{"formula": "titanium nitride (TiN)", "sg": "P6₃/mmc", "case": "lattice fixed to that of ZrN", "xc": "r2SCAN meta-GGA", "remark": "doubtful", "mean carrier speed at the Fermi energy [10⁵ m/s]": 2.815}
{"formula": "SrZrC₂I₂", "sg": "Cm", "case": "(001) in-plane biaxial strain of +1.6%", "xc": "PBE+D3(BJ)", "cell length a [Å]": 7.357, "b-axis lattice constant [Å]": 3.919, "c-axis length [Å]": 10.33, "crystal density [g/cc]": 5.101, "mean NN distance [Å]": 2.281, "shortest center-to-vertex distance in the Zr coordination polyhedron [Å]": 2.198}
{"formula": "bismuth telluride (Bi₂Te₃)", "case": "2D sheet", "xc": "HSE06@PBE", "VBM depth below vacuum [eV]": 5.6}
{"formula": "ordered Hg₀.₂₅Cd₀.₇₅S", "sg": "Pm", "case": "external pressure of 4.5 GPa", "xc": "PET-MAD-S 1.6 (machine-learned potential)", "volume [Å³/atom]": 24}
{"formula": "YLuSc₈Ga₂N₁₂", "sg": "C2/m", "xc": "DFT (PBEsol)", "remark": "doubtful: the gap is so narrow that the bands may be crossed or inverted", "computed E_g (direct) [eV]": 0.215}
{"formula": "ordered CdSe₀.₅Te₀.₅", "sg": "Pmn2₁", "xc": "Stillinger-Weber (force field)", "lowest Γ-point phonon frequency excluding acoustic modes (imaginary reported as negative) [cm-1]": 59.52}
{"formula": "beta-Cu2HgI4", "sg": "I-42m", "xc": "GFN1-xTB (tight binding)", "Hill-averaged shear modulus G_H [GPa]": 11.50, "aggregate Young's modulus Y (VRH) [GPa]": 28.60, "elastic stiffness coefficient c11 [GPa]": 27.69, "elastic stiffness coefficient c12 [GPa]": 13.41, "elastic stiffness coefficient c13 [GPa]": 13.78}
{"formula": "ordered MoSe₀.₂₅Te₁.₇₅", "sg": "P3m1", "xc": "rVV10", "conduction-band effective mass [m₀]": 0.83}
{"formula": "CaMnNiP₂", "sg": "I4̄m2", "xc": "DFT (PBE)", "DOS near E_F (about ±0.2 eV) [states/eV per atom]": 0.557}
{"formula": "BaPtGe", "sg": "P-6m2", "case": "on the lattice of BaPtSb", "xc": "DFT (PBE)", "DOS near E_F (about ±0.2 eV) [states/eV per atom]": 0.935}
{"formula": "Cs₂LiInCl₆", "sg": "P4/mmm", "case": "(001) in-plane biaxial strain of +1.6%", "xc": "DFT (PBE)", "volume [Å³/atom]": 31, "measured": "unstrained Cs2LiInCl6 (R-3m): volume 28.02 Å³/atom (diffraction)"}
{"formula": "MgZnO2", "sg": "Cm", "case": "+3% biaxial strain in the (001) plane", "xc": "PET-OMat-S+D3(BJ) (machine-learned potential)", "energy difference ΔE with respect to the unstrained lattice [meV/atom]": 11.54, "mean in-plane stress (negative in compression) [GPa]": 5.000}
{"formula": "Na₂SrSiS₄", "sg": "I4̄", "xc": "PET-MAD-S 1.6 (machine-learned potential)", "energy relative to the I4̄2m ordering [meV/atom]": 81.50}
{"formula": "ordered GaP₀.₆As₀.₄", "sg": "R3m", "case": "under uniaxial strain of -1.5% in the [11̄00] direction", "xc": "DFT (PBE)", "volume [Å³/atom]": 22}
{"formula": "ordered PbZr₀.₅Hf₀.₅O₃", "sg": "Pmm2", "xc": "DFT (PBE)", "hole conductivity effective mass (directional harmonic mean) [m₀]": 0.616}
{"formula": "boron nitride (BN)", "sg": "Fmm2", "case": "(010) in-plane biaxial strain of -0.75%", "xc": "HSE06@PBE", "computed E_g (direct) [eV]": 5.961, "measured": "BN (hexagonal (layered), P63/mmc): smallest direct gap 6.42 eV (film, 300 K, photocurrent excitation spectroscopy)"}
{"formula": "SnZn₂SeTe₂", "sg": "P3̄m1", "xc": "DFT-LDA", "DOS near E_F (about ±0.2 eV) [states/eV per atom]": 0.201}
{"formula": "NbW₃S₈", "sg": "P6̄m2", "xc": "PBE+D3(BJ)", "formation enthalpy [eV per atom]": -1.0}
{"formula": "ordered MgS₀.₅Se₀.₅", "sg": "R3̄m", "xc": "DFT (PBEsol)", "lowest Γ-point phonon frequency excluding acoustic modes (imaginary reported as negative) [cm-1]": 135.6}
{"formula": "Sr₃SnTi₂O₉", "sg": "Cmmm", "xc": "DFT (PBEsol)", "crystal density [g/cc]": 5.577, "mean NN distance [Å]": 2.097, "cell length a [Å]": 5.579, "b-axis lattice constant [Å]": 16.75, "c-axis length [Å]": 3.959, "average Sr-site bond length (12 nearest neighbors) [Å]": 2.794}
{"formula": "AsPSeTe₂", "sg": "R3m", "xc": "DFT-LDA", "bulk modulus B_0 [GPa]": 44}
{"formula": "Hg2STe", "sg": "P4/mmm", "xc": "SCAN", "remark": "doubtful: it includes the strain energy of another functional's geometry", "ΔE (vs. Pmmn phase) [meV/atom]": 33.07}
{"formula": "ordered Ga₀.₅Al₀.₅Sb", "sg": "Cm", "xc": "DFT-LDA", "remark": "doubtful: it includes the strain energy of another functional's geometry", "formation enthalpy [eV per atom]": 0.0}
{"formula": "zinc-blende InSb", "sg": "F-43m", "xc": "PET-MAD-S 1.6+D3(BJ) (machine-learned potential)", "volume [Å³/atom]": 34, "measured": "volume 33.98 Å³/atom (diffraction)"}
{"formula": "ordered SnS₀.₅Se₀.₅", "case": "2D sheet", "xc": "DFT (PBE)", "computed E_g [eV]": 1.0}
{"formula": "NiAl3", "sg": "R-3m", "case": "+0.75% uniaxial strain along [0001]", "xc": "EAM (force field)", "remark": "doubtful: it relaxed to a cell whose proportions differ from the given one's by over 8%", "volume [Å³/atom]": 14}
{"formula": "ordered In₀.₅Ga₁.₅O₃", "sg": "R3", "case": "under uniaxial strain of -0.75% in the [0001] direction", "xc": "DFT (PBEsol)", "mean lateral strain ε_lat [%]": 0.179}
{"formula": "W₂MoS₆", "case": "2D sheet, uniaxial strain ε_xx = +2.4%, x ∥ shortest lattice vector", "xc": "PBE+rVV10L", "VBM depth below vacuum [eV]": 5.8}
{"formula": "ordered Hf₀.₅Zr₀.₅SSe", "sg": "P3̄m1", "case": "under uniaxial strain of +3% in the [11̄00] direction", "xc": "MACE-MPA-0+D3(BJ) (machine-learned potential)", "energy difference ΔE with respect to the unstrained lattice [meV/atom]": 7.515, "uniaxial normal stress (compression negative) [GPa]": 3.354}
{"formula": "Zn3InAlO6", "sg": "R3m", "case": "-3.6% uniaxial strain along [1-100], other dimensions held", "xc": "r2SCAN meta-GGA", "computed E_g (direct) [eV]": 1.865}
{"formula": "Zr₃C₂", "sg": "P6₃/mmc", "case": "external pressure of 4 GPa", "xc": "DFT (PBE)", "DOS near E_F (about ±0.2 eV) [states/eV per atom]": 0.216}
{"formula": "ordered Ge₂.₅Sn₀.₅N₄", "sg": "Pm", "xc": "DFT (PBE)", "remark": "doubtful", "hole conductivity effective mass (directional harmonic mean) [m₀]": 5.478}